NdPd2Sn2 in #139, -3% axial strain along [100] at fixed cross-section / DFT (PBEsol) / magnetic moment per atom 0.72 μ_B/atom
MoGa2 in #180, (0001) biaxial strain, ε = -0.75% / DFT (r2SCAN) / strain component in the direction normal to (0001) 0.251 %
W3Ir in #223 / DFT (r2SCAN) / DOS near E_F (about ±0.2 eV) 0.879 states/eV per atom
CuPtO3 in #148 / PBEsol+DMFT / calculated energy band gap 2.19 eV
Mo3VSe4Te4 in #6, uniaxially strained by -3% along [010] / DFT (PBEsol) / DOS near E_F (about ±0.4 eV) 0.396 states/eV per atom
Rb2NbBr2I4 in C2/m / vdW-DF-cx / DOS near E_F (about ±0.2 eV) 0.983 states/eV per atom
triiron tetraselenide in #176 / PBEsol+DMFT / calculated energy band gap 0.00 eV [expt.: Fe3Se4 (C2/m): band gap 0 eV (metallic, no gap)]
BaSrMnZn2As2O2 in #107, (001) in-plane biaxial strain of +1%, no out-of-plane cell relaxation / DFT (r2SCAN) / calculated energy band gap 0.00 eV
XeCl2 in I4/mmm / SevenNet-0+D3(BJ) (machine-learned potential) (remark: doubtful: it relaxed to a cell whose proportions differ from the given one's by over 8%; without LO-TO splitting) / highest-frequency Γ mode without LO–TO splitting 532 cm-1
Rh7Zn in #225 / DFT (r2SCAN) / formation energy from the elements -0.09 eV/atom
ordered In0.4Ga0.6P in #44, (100) biaxial strain, ε = +0.8% / DFT (PBEsol) / electron band mass 0.08 m_e
W5S8 in #12 / PET-MAD-S 1.6 (machine-learned potential) / formation energy from the elements -0.69 eV/atom
Y2NBi in #129 / DFT (r2SCAN) / unit cell dimension a 4.546 Å / lattice parameter c 9.061 Å / D_calc 7.109 g/cc / average nearest-neighbor distance ⟨d_NN⟩ 2.503 Å / shortest N–neighbor distance in the first coordination shell 2.210 Å / longest center-to-vertex distance in the N coordination polyhedron 2.376 Å
MgZn2Cl6 in #12 / hybrid DFT (HSE06) / calculated energy band gap 5.94 eV
In5P3As2 in C2 / DFT (r2SCAN) / hole effective mass m_h* harmonically averaged over directions 0.114 m_e
C12H28NiP2Se4 in #14, at 3 GPa / rVV10 (remark: doubtful) / hole effective mass m_h* harmonically averaged over directions 8.490 m_e
Sr3CdSb2O9 in #164 / hybrid DFT (HSE06) / formation energy from the elements -2.08 eV/atom
Nb2NiBi in P21/m, +0.5% biaxial strain in the (010) plane / r2SCAN+SOC / V/N 18.4 Å3/atom
YSc2InC in #123 / DFT (r2SCAN) / DOS near E_F (about ±0.2 eV) 0.137 states/eV per atom / Voigt–Reuss–Hill shear modulus 80.14 GPa / polycrystalline Young's modulus (Hill) 188.0 GPa / C11 202.9 GPa / C12 54.03 GPa / C13 33.25 GPa
ordered PbMgS0.5Se1.5 in #99, at 3 GPa / DFT (r2SCAN) / calculated energy band gap 1.27 eV
C14H16Cl2N2O6 in #2 / GW (G₀W₀@r2SCAN) / calculated lowest direct bandgap 4.171 eV
MnPd3Ag4 in #71 / DFT (PBEsol) / magnetic moment per atom 0.57 μ_B/atom
ordered NbReS2.5Te1.5 in #156, (0001) biaxial strain, ε = -1% / rev-vdW-DF2 / DOS near E_F (about ±0.4 eV) 0.703 states/eV per atom / E_strained − E_unstrained 1.535 meV/atom / average of the two in-plane principal stresses (tension taken as positive) -1.377 GPa
delafossite copper gallium oxide in #166, applied [1-100]–[0001] shear of +3.38% / PBEsol+D3 (remark: doubtful) / hole effective mass m_h* harmonically averaged over directions 1.012 m_e
W2N3 in P63/mmc, +3.6% uniaxial strain along [0001] / r2SCAN+D3(BJ)-ATM / V/N 11.6 Å3/atom
KAg3ZrSe2S2 in #35, (001) biaxial strain, ε = +3% / GLLB-SC / hole effective mass m_h* harmonically averaged over directions 0.973 m_e
LaCuAuSn2 in I-4m2 / vdW-DF3-opt1 / DOS near E_F (about ±0.2 eV) 0.293 states/eV per atom
Sc2TiN3 in Cmmm / DFT (PBEsol) / bulk modulus B_0 239 GPa
NaLaIn2I6 in R3 / RS-DDH / calculated energy band gap 3.46 eV
Mo4C3 in #166 / OFR2 / DOS near E_F (about ±0.2 eV) 0.515 states/eV per atom
BaCu2SnGe in #107, (001) biaxial strain, ε = -1.2% / MACE-MPA-0 (machine-learned potential) / E_strained − E_unstrained 1.508 meV/atom / average of the two in-plane principal stresses (tension taken as positive) -0.881 GPa
Zn2SbNi3O8 in #166 / hybrid DFT (HSE06) (remark: not the ground state) / V/N 10.7 Å3/atom